SnInF7 (space group P21) by r2SCAN+rVV10 → VB1–VB2 splitting at the VBM 0.07 eV, minimum interband spacing to the next-higher band over near-edge electron states 2.47 eV, minimum energy spacing between the highest and second-highest valence bands near the band edge 0.00 eV, magnitude of the exchange splitting of the conduction band edge 0.00 eV, abs(Ev↑ − Ev↓) 0.00 eV
(Zn, Sb)-codoped GaAs (10^20.7 and 10^20.7 cm⁻³, respectively) grown at 1000 °C with anion share 0.7 under a hydrogen partial pressure of 10^−1.5 bar and post-annealed at 425 °C by r2SCAN → log10 of the compensating charge concentration in cm⁻³ 19.15, log₁₀(solubility/cm⁻³) 20.86, solute supersaturation Δμ -0.0353 eV
TlSbO3 (space group P-31c) by HSE → calculated minimum direct band gap 3.22 eV
Nb2Cs2O5S (space group P-1) by r2SCAN+rVV10 → calculated minimum direct band gap 3.36 eV
In2Hg7Te10 (space group P-4m2) by GGA-PBE → volume per atom 37.8 Å³/atom
CsPt2 (space group Fd-3m) by GGA-PBE → formation energy per atom 0.12 eV atom⁻¹
BiPdCe (space group P63/mmc) by r2SCAN+rVV10 → calculated energy gap 0.00 eV
Ca2MgWO6 (space group P21/c) by r2SCAN+rVV10 → volume per atom 11.4 Å³/atom; vs measured: volume = 11.60 Å³/atom (293 K, diffraction)
In3Y2Ba (space group P4/mmm) by GGA-PBE → volume per atom 30.3 Å³/atom
Pa3Si (100) surface (space group Pm-3m) by GGA-PBE → γ_surf 1.57 J m⁻²
C14 Os2Sc (10-12) surface by RPBE → RPBE adsorption energy of C 1.33 eV
MnP-type MoAs (101) surface by r²SCAN → ΔE_O* (functional used in this run) -0.53 eV
Tc3Tl2Se6 (space group C2/c) by HSE → calculated energy gap 1.35 eV
TcMo3C4 (space group P-6m2) by r²SCAN → mass density 8.84 g/cm³, energy relative to the most stable decomposition products 8 meV per atom, crystal binding energy relative to isolated atoms 6.82 eV atom⁻¹, DOS at EF 0.22 per eV per atom
In3Rh3Ge4 (111) surface (space group Im-3m) by learned potential, on a structure that it relaxed and DFT didn't → C adsorption energy from a machine-learned potential (geometry optimized with that potential, not DFT) 3.53 eV, CH3 adsorption energy from a machine learning potential (structure relaxed with that potential, not DFT) 0.36 eV, C adsorption energy minus CH3 adsorption energy from a machine-learned potential (geometry optimised with that potential, not DFT) 3.17 eV
TaCo2Ni (space group C2/m) by r²SCAN → mass density 12.47 g/cm³, energy relative to the most stable decomposition products -6 meV per atom, crystal binding energy relative to isolated atoms 5.71 eV atom⁻¹, DOS at EF 0.38 per eV per atom
ScSrGe (space group I4/mmm) by GGA-PBE → formation energy per atom -0.60 eV atom⁻¹
PtBa2K (space group P3m1) by r2SCAN+rVV10 → volume per atom 52.6 Å³/atom
Rh3Ru3CaP4 (space group P-6m2) by r²SCAN → calculated energy gap 0.00 eV
4H-SiC (space group P63mc) by HSE → calculated minimum direct band gap 4.37 eV; vs measured: SiC (3C, F-43m): smallest direct gap = 5.8 eV (X5v-X1c critical point transition, assigned with band calculation, reflectivity)
NiHfP (012) surface (space group Pnma) by PET-MAD (on structures that it relaxed, not DFT) → dissociative adsorption barrier of gas-phase NH3 (MLIP, on MLIP-relaxed structures) 0.00 eV, dissociation barrier of adsorbed NH3 (MLIP, on MLIP-relaxed structures) 0.64 eV
Al8U3Th (space group R3m) by r²SCAN → formation energy per atom -0.33 eV atom⁻¹
Al2BaGe2 (space group I4/mmm) by GGA-PBE → formation energy per atom -0.41 eV atom⁻¹
CaRh2As2 (space group I4/mmm) by GGA-PBE → mass density 6.96 g/cm³, crystal binding energy relative to isolated atoms 4.61 eV atom⁻¹, DOS at EF 0.82 per eV per atom